DFT results

fluorite CdF2 (Fm-3m, cubic)
functional: BLYP
cell parameter a: 5.533 angstrom
measured: a = 5.411 Å (fluorite)

Heusler Co2TiAl
functional: r2SCAN meta-GGA
cell parameter a: 5.830 angstrom
measured: a = 5.85 Å (powder X-ray diffraction)

alpha-La2S3
functional: DFT (PBEsol)
cell parameter a: 7.489 angstrom
cell parameter along the b axis: 4.118 angstrom
c lattice constant: 15.638 angstrom
measured: a = 7.66, b = 4.22, c = 15.95 Å (diffraction, on the paper's own axes)

A15 V3Ga
functional: r2SCAN meta-GGA
cell parameter a: 4.815 angstrom
measured: a = 4.817 Å (A15)

FeB-type YPt
functional: MS2
cell parameter a: 7.034 angstrom
cell parameter along the b axis: 4.473 angstrom
c lattice constant: 5.542 angstrom

Cd4As2Br3 (Pa-3)
functional: r2SCAN meta-GGA
cell parameter a: 12.745 angstrom
measured: a = 12.625 Å (150 K, diffraction)

Cs2MgGe3Se8 (P212121, orthorhombic)
functional: rVV10
cell parameter a: 7.730 angstrom
cell parameter along the b axis: 12.544 angstrom
c lattice constant: 18.110 angstrom
measured: a = 7.663, b = 12.724, c = 17.772 Å (293 K, diffraction, on the paper's own axes)

ErFeO3 (Pnma, orthorhombic)
functional: PBE0
cell parameter a: 5.559 angstrom
cell parameter along the b axis: 7.576 angstrom
c lattice constant: 5.228 angstrom
measured: a = 5.593, b = 7.602, c = 5.269 Å (295 K, powder XRD, on the paper's own axes)

NdFeO3 (Pnma)
functional: HSEsol
cell parameter a: 5.564 angstrom
cell parameter along the b axis: 7.690 angstrom
c lattice constant: 5.398 angstrom
measured: a = 5.579 Å (polycrystal, 295 K, powder XRD, on the paper's own axes)

Ba3Er2P4S16 (Pbcn, orthorhombic)
functional: HSEsol
cell parameter a: 18.964 angstrom
cell parameter along the b axis: 10.202 angstrom
c lattice constant: 12.499 angstrom
measured: a = 19.078, b = 10.241, c = 12.568 Å (293 K, diffraction, on the paper's own axes)

β-K2SO4-type Ba2SiO4
functional: vdW-DF-cx
cell parameter a: 7.483 angstrom
cell parameter along the b axis: 5.759 angstrom
c lattice constant: 10.184 angstrom
measured: a = 7.513, b = 5.772, c = 10.225 Å (diffraction, on the paper's own axes)

NaI (Fm-3m, cubic)
functional: DFT (PBE)
cell parameter a: 6.533 angstrom
measured: a = 6.46 Å (300 K)